compound  symmetry  case  method  minimum direct gap from r²SCAN-based G₀W₀ [eV]  G₀W₀/r²SCAN gap difference E<sub>g</sub>(direct) − E<sub>g</sub>(fundamental) [eV]  experiment
MgCdO<sub>2</sub>  R-3m, #166  start: r²SCAN  G0W0@r2SCAN  3.95  0.54  -
hexagonal molybdenum(IV) telluride  -  start: r²SCAN  G0W0@r2SCAN  1.28  0.22  smallest direct gap = 1.06 eV (spectroscopic ellipsometry)
Mg<sub>2</sub>RuH<sub>6</sub>  Fm-3m, #225  start: r²SCAN  G0W0@r2SCAN  4.76  0.00  -
dolomite-type barium titanium borate  -  start: r²SCAN  G0W0@r2SCAN  5.06  0.00  -